Crystal & Space group & Case & Functional & Remark & Result & measured \\
\hline
monoclinic scandium rubidium copper oxide Sc3RbCu2O6 & C2/m, No. 12 & - & CAM-B3LYP & - & computed band gap 7.13 eV & - \\
tetragonal barium bismuth oxide Ba2Bi2O5 & P4/mmm, No. 123 & - & SevenNet-l3i5 (machine-learned potential) & - & energy of formation -1.85 eV/atom & - \\
tetragonal silver chromium bismuth chloride AgCr2BiCl8 & I422, No. 97 & - & DFT-r2SCAN & not the ground state; doubtful & hole mass (harmonic mean over directions) 4.156 m_e & - \\
triclinic ordered BeBr1.5I0.5 & P1, No. 1 & - & HSE06+D3 & - & volume 31.1 Å³/atom & - \\
rhombohedral cobalt gallium fluoride CoGaF6 & R-3, No. 148 & - & SCAN+rVV10 & - & computed band gap 0.00 eV & - \\
tetragonal intermetallic Mg2ScAg & P4mm, No. 99 & - & PET-OMat-S (machine-learned potential) & without LO-TO splitting & top optical phonon 232 cm-1 & - \\
tetragonal hafnium zirconium vanadium silicide HfZrV2Si2 & I4mm, No. 107 & - & DFT-r2SCAN & - & density of states within about 0.2 eV of the Fermi level 0.496 states/eV per atom & - \\
hexagonal rhodium & P63/mmc, No. 194 & (0001) biaxial strain, ε = -2% & DFT-r2SCAN & - & volume 13.4 Å³/atom & unstrained Rh (Fm-3m): volume = 13.75 Å³/atom (diffraction) \\
tetragonal chromium vanadium scandium nitride CrV2ScN & P4/mmm, No. 123 & - & DFT-r2SCAN & doubtful: the cells may be in different spin or electronic states, so their differences needn't come from the stated change & energy of formation -0.30 eV/atom & - \\
Zr3C2 & R-3c & - & SCAN+rVV10 & - & density of states within about 0.2 eV of the Fermi level 0.534 states/eV per atom & - \\
hexagonal yttrium fluoroselenide & P63mc, No. 186 & - & DFT-PBEsol & - & elastic constant C13 45.84 GPa; elastic constant C33 148.7 GPa; elastic constant C44 18.09 GPa; Poisson's ratio (Hill average) 0.333; longitudinal speed of sound in a polycrystal 4.722 km/s; transverse speed of sound in a polycrystal 2.364 km/s & - \\
rhombohedral intermetallic Ba2LaPt3Sn3 & R32, No. 155 & - & HSEsol & - & computed band gap 0.00 eV & - \\
tetragonal cupric oxide & P42/mmc, No. 131 & - & DFT-PBEsol & - & volume 10.7 Å³/atom & CuO (C2/c): volume = 9.85 Å³/atom (diffraction) \\
hexagonal nickel indium antimonide Ni2InSb & P-6m2, No. 187 & - & DFT-r2SCAN & - & resistivity from phonons at 300 K (in the basal plane) 5.760 μΩ cm; resistivity from phonons at 300 K (along c) 19.26 μΩ cm; electron-phonon coupling constant λ 0.272; electrons' mean free path at 300 K 12.94 nm & - \\
LaZrAu2Ge2 & P-3m1 & - & DFT-HSE06 & - & bulk modulus 105 GPa & - \\
rhombohedral cesium beryllium arsenide Cs4BeAs2 & R-3m, No. 166 & at the lattice parameters of Cs4BeP2 & r2SCAN+D3(BJ)-ATM & without LO-TO splitting & top optical phonon 818 cm-1 & - \\